DFT results

Q: What does r2SCAN-L give for Ni substituting for Co (site 2 of 2) in Hf3Zr3Co4Si6 in Amm2 (1 in 12)?
A: The average DOS within approximately ±0.4 eV of the Fermi level is 0.723 states/eV per atom.

Task: estimate the r2SCAN result for FePd5 in Cmmm, orthorhombic.
Answer: average DOS within approximately ±0.2 eV of the Fermi level 0.702 states/eV per atom, near-EF spin polarization -51.73 % and highest spin moment of any atom 3.518 μ_B

Q: What does r2SCAN give for substitutional Sc on the Ni site (Sc_Ni) in spinel Ni2GeO4 (1 of 8 replaced)?
A: The net spin magnetization integrated over the cell is 13.04 μ_B and the highest spin moment of any atom is 1.660 μ_B.

Task: estimate the r2SCAN result for Pb substituting for Ga (next to 4 Sb) in Ga3AlAsSb3 in Pmm2 (1 in 12).
Answer: substitution energy E_sub 1.54 eV

Task: estimate the HSE06 result for Sc3Co2Si4 in C2/m, monoclinic.
Answer: average DOS within approximately ±0.2 eV of the Fermi level 0.368 states/eV per atom

Q: What does PET-OMat-S (machine-learned potential) give for the (110) surface plane of Zr2RuPd in P4/mmm, tetragonal (9.1 Å thin film)?
A: The specific surface energy is 1.39 J/m^2.

Task: estimate the r2SCAN result for Pt4S3Se3Te2 in P1, triclinic.
Answer: average DOS within approximately ±0.4 eV of the Fermi level 0.257 states/eV per atom

Task: estimate the HSE06 result for the (100) surface plane of Fr5AuBr4 in I4/mmm, tetragonal (7.8 Å thin film).
Answer: ionization energy 4.35 eV

Q: What does optB86b-vdW give for SrSnS2 in Cm (remark: doubtful: it includes the strain energy of another functional's geometry)?
A: The heat of formation is -1.49 eV atom⁻¹.

Task: estimate the r2SCAN result for Pb4MgSe4S in I4, tetragonal.
Answer: average electron effective mass 0.23 m0

Q: What does HSE06 give for substitutional Sc on the Y site (Sc_Y) in Y4PdGa12 in Im-3m, cubic (Sc doping level: 12.5%) (remark: doubtful)?
A: The average DOS within approximately ±0.4 eV of the Fermi level is 0.203 states/eV per atom.

Task: estimate the vdW-DF2 result for the (010) surface plane of TaIr5 in Cmmm, orthorhombic (5.8 Å thin film).
Answer: average DOS within approximately ±0.2 eV of the Fermi level 1.039 states/eV per atom

Task: estimate the PBEsol result for MgCdHf2Pt3 in Pm (remark: doubtful: it relaxed to a cell whose proportions differ from the given one's by over 8%).
Answer: average DOS within approximately ±0.4 eV of the Fermi level 0.430 states/eV per atom and excess enthalpy over a mechanical mixture of R3m Mg2Hf2Pt3 and R3m Cd2Hf2Pt3 -2.620 meV/atom

Task: estimate the HSE06 result for CdGePAs in Cc, monoclinic.
Answer: heat of formation -0.16 eV atom⁻¹

Task: estimate the HSE06 result for substitutional Fe on the In site (Fe_In) in SrLa2InN in P2/m, monoclinic (1 of 6 replaced).
Answer: average DOS within approximately ±0.4 eV of the Fermi level 0.285 states/eV per atom

Q: What does r2SCAN give for V substituting for Mo in Mg2Mo3O8 in P63mc (1 in 6) (remark: doubtful: the cells may differ in a second way, such as a distortion that only some of them made, so their differences needn't come from the stated change)?
A: The substitution energy E_sub is -1.69 eV.

Task: estimate the PBEsol result for In3GaTe4 in R-3m.
Answer: average DOS within approximately ±0.2 eV of the Fermi level 0.399 states/eV per atom, Voigt–Reuss–Hill shear modulus 18.37 GPa, Young's modulus (Voigt–Reuss–Hill average) 48.96 GPa, elastic modulus C11 73.20 GPa, elastic modulus C12 33.68 GPa and elastic modulus C13 39.59 GPa

Q: What does WC give for Bi substituting for Sn in a sheet of SnGeSe4 (1 in 4)?
A: The WF is 5.87 eV.

Task: estimate the r2SCAN result for substitutional F on the O site (F_O) (site 3 of 3) in Sc3NO3 in P21/m, monoclinic (1 of 12 replaced).
Answer: lattice constant a 5.943 angstrom, length of lattice vector b 3.164 angstrom, lattice parameter c 8.727 angstrom, mean distance between the dopant and its 5 nearest neighbours 2.289 angstrom and atomic volume change ΔΩ/Ω0 0.478 %

Q: What does PBEsol give for substitutional Ga on the Sn site (Ga_Sn) in MgTl2SnTe4 in I-42m, tetragonal (1 of 4 replaced)?
A: The substitution energy E_sub is 0.06 eV.

Q: What does rev-vdW-DF2 give for the (110) surface plane of HfTiAg2 in P4mm, tetragonal (7.1 Å thin film) (remark: doubtful: it includes the strain energy of another functional's geometry)?
A: The specific surface energy is 1.83 J/m^2.

Task: estimate the r2SCAN0 result for substitutional I on the Br site (I_Br) in H4CoO2Br2 in C2/m, monoclinic (1 of 6 replaced).
Answer: calculated E_gap (HOMO-LUMO) 5.203 eV, net spin magnetization integrated over the cell 9 μ_B and highest spin moment of any atom 2.659 μ_B

Task: estimate the PBEsol result for the (110) surface plane of IrCo2Al in P4/mmm, tetragonal (5.5 Å thin film) (remark: doubtful).
Answer: average DOS within approximately ±0.2 eV of the Fermi level 1.425 states/eV per atom and near-EF spin polarization -13.92 %

Q: What does MS-B86bl give for a neutral Pd-on-Mg antisite defect (Pd_Mg) in MgPd4In3 in I4/mmm, tetragonal (32-atom supercell, elemental reference states) (remark: doubtful: it includes the strain energy of another functional's geometry)?
A: The E_f is 1.07 eV.

Q: What does HISS give for HfZr2Ru3Ge2Si in Amm2, orthorhombic?
A: The calculated Eg is 0.00 eV.

Q: What does r2SCAN+rVV10 give for the (101) surface plane of CaRhSb2 in P4/nmm, tetragonal (7.9 Å thin film)?
A: The WF is 4.36 eV.

Q: What does HSE06 give for the (100) surface of BaI4 in P-1 (17.2 Å film)?
A: The calculated minimum direct band gap is 2.414 eV.

Q: What does r2SCAN give for Ca2SiO4 in C2/c, monoclinic?
A: The average volume per atom is 13.5 Å3/atom.
Experiment gives Ca2SiO4 (P21/c) a volume of 12.37 Å³/atom (diffraction).

Task: estimate the PBEsol result for the neutral Te vacancy (V_Te) (8-fold site) in K6MnTe4 in P63mc, hexagonal (44-site supercell).
Answer: calculated largest energy gap near the Fermi level 0.774 eV and calculated E_gap (HOMO-LUMO) 0.273 eV

Task: estimate the PBEsol result for the (100) surface plane of HfSe in I41md, tetragonal (7.0 Å thin film) (remark: doubtful).
Answer: WF 4.34 eV

Q: What does SCAN+rVV10 give for the neutral H self-interstitial (H_i) in YHBr2 in R3m, rhombohedral (28-atom supercell, elemental reference states)?
A: The E_f is 2.84 eV.

Q: What does optPBE-vdW give for substitutional Sb on the Se site (Sb_Se) in MgPb2S2Se in I4/mmm, tetragonal (1 of 5 replaced) (remark: doubtful: the moment doesn't fit the electron count, so bands are partly filled on this k-mesh)?
A: The net spin magnetization integrated over the cell is 0.704 μ_B and the highest spin moment of any atom is 0.145 μ_B.